* (001)-oriented CrAl2 surface (space group I4_1/amd), film 5.8 angstroms in thickness: HISS total magnetic moment per atom 1.32 μ_B/atom
* Na4BrI3 (space group Pm-3m), neutral Br vacancy, 32-atom cell, from the pure elements: r²SCAN formation enthalpy 4.50 eV
* (10-10)-oriented TaFeB surface (space group P-62m), film 10.2 angstroms in thickness: HSE (remark: doubtful: it includes the strain energy of another functional's geometry) γ_surf 2.26 J/m2
* Sr2FeCoN4 (space group Cmc2_1): r²SCAN average distance between Co and its 4 nearest neighbours 1.813 angstrom
* SiC, P substituting for Si in a sheet, 6.25% P: TASK VBM depth below vacuum 2.86 eV
* (100)-oriented TaSn2 surface (space group Fddd), film 8.4 angstroms in thickness: r²SCAN work function φ 4.17 eV
* (110)-oriented Zr2Ni2GaSb surface (space group I-42d), film 4.2 angstroms in thickness: r²SCAN+rVV10 CBM depth below vacuum 3.84 eV
* (010)-oriented Hf2Mo3Si4 surface (space group P2_1/c), film 10.0 angstroms in thickness: r²SCAN density of electronic states g(E) within roughly 0.2 eV on either side of the Fermi level 0.485 states/eV per atom
* (10-10)-oriented NaICl2 surface (space group P6_3/mmc), film 3.8 angstroms in thickness: vdW-DF3-opt2 (remark: doubtful: it includes the strain energy of another functional's geometry) γ_surf 0.15 J/m2
* TaTi2Sn2Se10 (space group P3m1), P substitutional on Se (P_Se) (site 9 of 10), 1-in-30 replacement: r²SCAN+D3(BJ) lattice parameter a 3.642 angstrom, unit cell dimension c 30.77 angstrom, average bond length at the dopant site (3 nearest neighbors) 2.562 angstrom, ΔV/V (per-atom volumes) -0.687 %
* TiMo2NbC4 (space group C2/m): r²SCAN E_f -0.46 eV atom⁻¹
* PdNi5PtGe4 (space group P3m1), neutral vacancy on the Ni sublattice (V_Ni) (next to 6 Ge, 4 Ni and 1 Pt), supercell of 33 atoms: r²SCAN+rVV10 density of electronic states g(E) within roughly 0.4 eV on either side of the Fermi level 0.495 states/eV per atom
* (100)-oriented Rh2Ge surface (space group Pnma), film 8.1 angstroms in thickness: GGA-PBEsol density of electronic states g(E) within roughly 0.2 eV on either side of the Fermi level 0.822 states/eV per atom
* BaSiF6 (space group R-3m), (11-20) surface, 3.6 Å film: HSE calculated energy gap 8.40 eV
* YAuCuIn (space group F-43m), (110) surface, 9.5 Å film: HSE calculated energy gap 0.00 eV
* CoGaGe (space group P4/nmm): r²SCAN cell volume per atom 14.2 Å³/atom
* eulytine (Bi4Si3O12), Co substitutional on Si (Co_Si), 1-in-6 replacement: HSE (remark: doubtful) calculated widest band gap in the vicinity of the Fermi level 2.197 eV; vs lab value: undoped Bi4Si3O12 (I-43d): optical gap = 4.35 eV (single crystal, transmission cut-off wavelength)
* AsSBr (space group P2_1/m), Si substitutional on As (Si_As), 1-in-8 replacement: r²SCAN+D3(BJ) net spin magnetization integrated over the cell 1 μ_B, largest atomic spin magnetic moment 0.302 μ_B
* (100)-oriented Pb4SnSe5 surface (space group Immm), film 4.3 angstroms in thickness: GGA-PBEsol γ_surf 0.26 J/m2
* BaSrZn2SiSn (space group P3m1), (11-20) surface, 8.9 Å film: optPBE-vdW (remark: doubtful: it includes the strain energy of another functional's geometry) γ_surf 0.77 J/m2
* (0001)-oriented Ga3Bi surface (space group P6_3/mmc), film 9.2 angstroms in thickness: LDA (remark: doubtful) density of electronic states g(E) within roughly 0.2 eV on either side of the Fermi level 0.403 states/eV per atom
* Cu4ZnCdSn2S8 (space group C2): GGA-PBEsol cell volume per atom 20.1 Å³/atom
* HgSnBi2, (11-20) surface slab, t_film ≈ 9 Å, surface ∥ parent {110}_cubic, outermost Hg → Zn: r²SCAN work function φ 4.44 eV
* Y3Lu3Ru4Ni2 (space group I4/mmm): vdW-DF2 density of electronic states g(E) within roughly 0.4 eV on either side of the Fermi level 0.510 states/eV per atom